Computed values

1. Cs4Cu2PdS6 [C2/m]: r2SCAN meta-GGA magnetization M 0.00 μB per atom
2. Fe₂N [P6₃/mmc, hexagonal]: r2SCAN meta-GGA largest atomic magnetic moment 2.80 μ_B, saturation magnetization 0.00 T, spin polarization ratio at the Fermi energy (absolute value) 0.0 %, lowest energy among non-FM spin configurations, referenced to FM -132 meV per magnetic atom; vs lab value: Fe2N (Pbcn): ordered moment 0.06 μB (for Fe, average moment per Fe); Fe2N (ζ, Pbcn): saturation moment per atom 0.033 μB (0 K)
3. Y2NiC2 [I4/mmm]: r2SCAN meta-GGA heat of formation -0.33 eV per atom
4. Nb₄CuSn₂B [I4/mcm, tetragonal]: r2SCAN, from the Fermi surface directionally averaged Drude plasma energy 2.56 eV
5. K₂ZnSnSe₄ [I4̄2m, tetragonal]: DD-r2SCANH with spin-orbit coupling calculated bandgap energy 3.23 eV
6. LiMgGa3As4 [P63mc]: HSE06+D3 calculated smallest direct gap 1.38 eV, D_calc 4.77 g/cm³, ΔE vs. competing phases 79 meV atom⁻¹
7. BaPtBr₆ [F4̄3m, cubic]: r2SCAN+rVV10 heat of formation -1.15 eV per atom
8. CdInGaS₄ [R3m, rhombohedral]: r2SCAN+rVV10 with independent particles and r2SCAN+rVV10's gap, where absorption reaches 1 per μm optical absorption edge taken at α = 1 μm⁻¹ 1.75 eV
9. Cs₂CO₃ [P2₁/c, monoclinic]: r2SCAN meta-GGA D_calc 4.26 g/cm³, cohesion energy 4.80 eV per atom; vs lab value: density 4.24 g/cm³ (monoclinic, 298 K)
10. Ag₃P₂Te [P2₁/c, monoclinic]: r2SCAN meta-GGA heat of formation -0.04 eV per atom
11. Mg₅Ga₂Pb [I4/mcm, tetragonal]: PBEsol, at 300 K with vibrations atomic volume at 300 K with phonon contributions (PBEsol) 22.14 Å³ per atom
12. SnF₃ [Fm3̄m, cubic]: r2SCAN+rVV10 with independent particles and HSE06's gap, at 589 nm optical birefringence at λ = 589 nm (provided ħω is below the direct bandgap) 0.000, real part of the refractive index at 589 nm (provided the direct gap exceeds the photon energy) 1.59
13. HfZnP2 [P3m1]: r2SCAN meta-GGA magnetization M 0.00 μB per atom
14. Re₃B [C2/m, monoclinic]: r2SCAN meta-GGA calculated bandgap energy 0.00 eV; vs lab value: Re3B (Cmcm): band gap 0 eV (a metal, no gap)
15. K₂PdCl₄ [P4/mmm, tetragonal]: r2SCAN+rVV10 electron density-of-states effective mass 1.54 m_0, m*_e along the lightest axis 0.74 m_0, electron effective mass in the heaviest direction 8.15 m_0, CB to CB+1 separation ΔE at the CBM k-point 4.93 eV, valence-band DOS effective mass 6.12 m_0, smallest principal effective mass of holes 1.07 m_0
16. Na₂BeGeO₄ [I4̄, tetragonal]: r2SCAN meta-GGA magnetization M 0.00 μB per atom